Volume: theory against experiment

Mg2As2O7·2H2O (P21/c). Calculations give 10.26 Å³/atom with r2SCAN meta-GGA. Measurements give 10.29 Å³/atom (296 K, diffraction).

C6H5ClN4 (P21/c). Calculations give 10.35 Å³/atom with r2SCAN+rVV10. Experiment gives 10.77 Å³/atom (100 K, diffraction) and 11.13 Å³/atom (100 K, diffraction).

PtCOCl2 (P42/m). Calculations give 20.8 Å³/atom with r2SCAN+rVV10 and 21.65 Å³/atom with r2SCAN+D4. Experiment gives 22.04 Å³/atom (diffraction).

Na2AuSb (Cmcm). Calculations give 25.36 Å³/atom with HSEsol, 25.67 Å³/atom with r2SCANh, 26.45 Å³/atom with PET-OMat-S (machine-learned potential), 25.11 Å³/atom with r2SCAN+rVV10, 26.1 Å³/atom with HSE06 hybrid DFT, 25.69 Å³/atom with r2SCAN meta-GGA, 26.42 Å³/atom with GGA-PBE and 25.8 Å³/atom with optB88-vdW. In the lab it is 25.62 Å³/atom (diffraction).

V2WO6 (P42/mnm). Calculations give 10.55 Å³/atom with GGA-PBE, 10.58 Å³/atom with r2SCAN+U+rVV10, 10.24 Å³/atom with GGA-PBEsol, 10.57 Å³/atom with HSE06 hybrid DFT, 10.52 Å³/atom with r2SCAN meta-GGA, 10.66 Å³/atom with r2SCAN+U, 10.44 Å³/atom with r2SCAN+rVV10 and 11.31 Å³/atom with MACE-MPA-0 (machine-learned potential). Measurements give 10.55 Å³/atom (diffraction) and 10.54 Å³/atom (diffraction).

L12 Pd3Sn (Pm-3m). Calculations give 15.28 Å³/atom with DFT-LDA, 16.47 Å³/atom with GGA-PBE, 16.02 Å³/atom with r2SCAN meta-GGA, 15.96 Å³/atom with PBE0, 15.6 Å³/atom with AM05, 15.7 Å³/atom with GGA-PBEsol, 15.83 Å³/atom with PBE+D3 and 16.06 Å³/atom with rSCAN. In the lab it is 15.61 Å³/atom (diffraction) and 15.71 Å³/atom (diffraction).

AgSbS2 (Cc). Calculations give 23.08 Å³/atom with r2SCAN meta-GGA. Measurements give 23.17 Å³/atom (diffraction).

BaHo2ZnO5 (Pnma). Calculations give 13.47 Å³/atom with r2SCAN+D3, 14.43 Å³/atom with RPBE, 13.43 Å³/atom with r2SCAN0, 13.62 Å³/atom with PBE0, 13.21 Å³/atom with HSE06+D3, 13.38 Å³/atom with GGA-PBEsol, 12.95 Å³/atom with DFT-LDA and 13.98 Å³/atom with GGA-PBE. Experiment gives 13.87 Å³/atom (diffraction) and 13.85 Å³/atom (diffraction).